According to HSE06, PdGeSe4 [P2/m] has a computed E<sub>g</sub> of 0.22 eV.

Measurements on Ca2ZnN2 (I4/mmm) find a band gap of 1.6 eV (crystalline Ca2ZnN2, powder). At the HSE06 level, Ca2ZnN2 [I4/mmm] shows a computed E<sub>g</sub> of 1.65 eV.